Task: estimate the r²SCAN result for monoclinic LaVN₃ [C2/m].
Answer: volume 13.4 Å³ per atom

Q: What does r²SCAN give for orthorhombic Mg₂ZnSe₂S [Cmc2₁]?
A: The volume is 23.8 Å³ per atom.

Task: estimate the r²SCAN result for orthorhombic Ca₃Ir₂Ge₃ [Cmcm].
Answer: volume 20.7 Å³ per atom

Task: estimate the r2SCAN+U result for orthorhombic Ni₃O₂(BO₃) [Pbam].
Answer: volume 9.1 Å³ per atom

Q: What does r²SCAN give for monoclinic Sc₂V₃O₈ [C2/m]?
A: The volume is 10.8 Å³ per atom.

Q: What does r2SCAN+U give for tetragonal Gd₂MoO₆ [I4₁/acd]?
A: The volume is 13.4 Å³ per atom.

Q: What does r²SCAN give for NaScCl4 [Pbcn]?
A: The volume is 25.4 Å³ per atom.
When NaScCl4 (Pbcn) is measured, the volume is 25.52 Å³/atom (diffraction).

Q: What does r2SCAN+D4 give for IO3 [P-1]?
A: The volume is 13.6 Å³ per atom.

Task: estimate the r²SCAN result for monoclinic Bi₄ZnO₉ [P2/c].
Answer: volume 14.4 Å³ per atom

Q: What does r²SCAN give for hexagonal ScRh₃Ge₂ [P6₃/mmc]?
A: The volume is 15.1 Å³ per atom.

Task: estimate the r²SCAN result for monoclinic Ba₃Ag₃Zn [C2/m].
Answer: volume 33.2 Å³ per atom

Task: estimate the r²SCAN result for hexagonal Ni₃Cd₂In [P6/mmm].
Answer: volume 16.9 Å³ per atom

Q: What does r²SCAN give for orthorhombic Bi₃FeO₇ [Imma]?
A: The volume is 13.8 Å³ per atom.

Task: estimate the r²SCAN result for Sc4C2S [Cmcm].
Answer: volume 15.5 Å³ per atom

Task: estimate the r2SCANh result for Cu2BeGeTe4 [I-4].
Answer: volume 25.5 Å³ per atom

Task: estimate the r2SCAN+rVV10 result for CaNdAlO4 [Cmcm].
Answer: volume 11.6 Å³ per atom

Task: estimate the r²SCAN result for wurtzite MgSe.
Answer: volume 26.2 Å³ per atom

Q: What does HSE give for SrGeTeO6 [P312]?
A: The volume is 13.5 Å³ per atom.
Experiment gives it a volume of 13.34 Å³/atom (diffraction).

Task: estimate the r²SCAN result for hexagonal DyMgAl [P6̄2m].
Answer: volume 23.5 Å³ per atom

Task: estimate the r²SCAN result for trigonal Ce₂O₂(CN₂) [P3̄m1].
Answer: volume 16.0 Å³ per atom

Task: estimate the r2SCAN+rVV10 result for orthorhombic LaRhSe₃ [Pnma].
Answer: volume 22.0 Å³ per atom

Q: What does r²SCAN give for Hf2MoGe2 [P4/mbm]?
A: The volume is 17.4 Å³ per atom.

Q: What does r2SCAN+U give for tetragonal YAgCr₂O₈ [I4̄m2]?
A: The volume is 13.3 Å³ per atom.

Q: What does r²SCAN give for tetragonal In₈Te [I4/mmm]?
A: The volume is 27.5 Å³ per atom.